Computed values

PBE+U gives Li2ZnCoF7 [Imma] a calculated band gap on the k-point mesh, which may exceed the true gap (0 if below 0.1 eV) of 1.60 eV. PET-OMAD-S+D3(BJ) (machine-learned potential) predicts that ordered Si2.5Ge0.5C2 [I-4, No. 82] has a ΔHf of -0.04 eV/atom. LAK gives ordered In0.6Al0.4P [I-4m2, No. 119] a calculated Eg of 2.05 eV. In experiments on In0.6Al0.4P (alloy, P63mc), the band gap is 2.23 eV (nanostructure, 300 K, photoluminescence). PET-MAD-S 1.6 (machine-learned potential) gives HgMg5S3Te3 [P3m1, No. 156] a shear modulus (VRH average) of 16.20 GPa, an aggregate Young's modulus Y (VRH) of 43.24 GPa, a c11 of 67.37 GPa, a c12 of 33.14 GPa, a c13 of 29.29 GPa and a c33 of 74.22 GPa. GFN1-xTB (tight binding) predicts that In2GaAlN4 [P3m1] (P3m1 order with 20% unlike pairs) has a cell volume per atom of 15.0 Å³ per atom. DFT (PBEsol) predicts that Ga2Al2Sb3P [P3m1] (-3% biaxial strain in the (0001) plane) has a perpendicular strain ε⊥ along the (0001) normal of 1.463 %. DFT (PBE) predicts that LuTaO4 [I-4m2] (remark: doubtful) has an electron effective mass m* of 0.49 mₑ. PBE+U gives Ni5Pt3EuLi3 [R3m, No. 160] a ΔHf of -0.24 eV/atom. DFT (PBEsol) gives BiCuO3 [R-3c, No. 167] (under 6 GPa) a cell volume per atom of 12.4 Å³ per atom. DFT (PBEsol) gives ordered Ba0.5Ca0.5O [P-6m2, No. 187] a calculated Eg^dir of 2.792 eV. DFT (PBEsol) gives VAlC2 [P3m1, No. 156] (uniaxial strain ∥ [0001]: -1%) (remark: doubtful: the average over energy may be far from the value at the Fermi level itself, and can even change the other way) an average DOS within approximately ±0.4 eV of the Fermi level of 0.362 states/eV per atom and a spin polarization near the Fermi level of 10.88 %. GFN1-xTB (tight binding) gives a sheet of PtSSe (+2% biaxial strain in its plane) a calculated Eg of 1.15 eV. PBE+D3(BJ) predicts that rhombohedral antimony triiodide [R-3, No. 148] ((0001)-plane biaxial strain: +1%) has a static k value of 16.4. Measurements on unstrained SbI3 (R-3) find a static permittivity of 9.1 (at 3.75e8 Hz). DFT (LDA) predicts that antifluorite dipotassium oxide has a VRH Poisson's ratio of 0.315, a polycrystalline P-wave velocity of 4.769 km s⁻¹, a shear sound speed (polycrystalline) of 2.479 km s⁻¹ and a Debye temperature (elastic) of 306.0 K. SevenNet-0 (machine-learned potential) predicts that ordered Ga0.5Al0.5N [P3m1, No. 156] has a ΔHf of -0.99 eV/atom. DFT (PBE) gives PbMo6Se4S4 [P-1, No. 2] a cell volume per atom of 20.6 Å³ per atom.